{"formula": "LaIr2As2", "sg": "P4/nmm, No. 129", "xc": "r²SCAN", "volume [Å³/atom]": 18.7}
{"formula": "FeCo3B4", "sg": "Pm, No. 6", "xc": "r²SCAN", "width of the hyperbolic range of photon energy [eV]": 0.00, "chroma C*": 7, "lightness L*": 79, "redness a*": 1, "yellowness b*": 7, "least plasma energy over polarisations [eV]": 1.64}
{"formula": "geikielite (magnesium titanate)", "experimental value": "volume = 10.25 Å³/atom (diffraction)", "xc": "r2SCAN+U", "volume [Å³/atom]": 10.3}
{"formula": "TmNi6Ge6", "sg": "Immm, No. 71", "xc": "r²SCAN", "formation energy [eV/atom]": -0.37}
{"formula": "K3Ag3P2", "sg": "R-3m", "xc": "a thermal average over PBEsol's bands (fitted to HSE06's, with spin-orbit coupling)", "holes' conductivity mass on HSE06's bands [mₑ]": 0.946}
{"formula": "Y4As3", "sg": "R-3m", "xc": "r²SCAN", "formation energy [eV/atom]": -1.51}
{"formula": "Ca5CuO6", "sg": "C2/m, No. 12", "xc": "r2SCAN+U", "remark": "with a line 83% as strong at 259 cm⁻¹", "frequency of the strongest infrared line [cm⁻¹]": 271}
{"formula": "ScAl3N4", "sg": "Amm2, No. 38", "xc": "MPB, on r2SCAN with the gap of HSE06", "least pitch of two waveguides at 532 nm [nm]": 768}
{"formula": "tetragonal ZrOS", "sg": "P4/nmm", "xc": "BSE on r2SCAN", "linear dichroism of the O K edge [Mb]": 1.08, "depth of the O K edge's first peak under the conduction band by the Bethe-Salpeter equation [eV]": -2.2}
{"formula": "ScBC", "sg": "P63/mmc", "case": "(11-24) surface", "xc": "r²SCAN", "surface energy [J/m2]": 1.98}
{"formula": "CaAuIn2", "sg": "Cmcm, No. 63", "case": "(130) surface", "xc": "r2SCAN+rVV10", "surface energy [J/m2]": 0.96}
{"formula": "KPb4S5", "sg": "I4/m, No. 87", "xc": "r2SCAN+rVV10", "net magnetic moment [μB/atom]": 0.00}
{"formula": "La3Cu3Sb4", "sg": "I-43d", "xc": "r²SCAN", "bulk modulus [GPa]": 74}
{"formula": "HfIr2", "sg": "I41/amd", "xc": "r²SCAN", "bulk modulus [GPa]": 263}
{"formula": "zircon-type holmium chromate", "xc": "r2SCAN+U", "share of the positive part of the expansion at 300 K that modes with a negative Grüneisen parameter cancel, by r2SCAN+U [%]": 23, "mean linear thermal expansion at 300 K in the full quasi-harmonic approximation by r2SCAN+U [10⁻⁶/K]": 3.8}
{"formula": "K3Bi2(BO3)3", "sg": "P2_1/c, No. 14", "xc": "r2SCANh, of the electrons alone, at long wavelengths", "birefringence": 0.124, "refractive index": 1.728}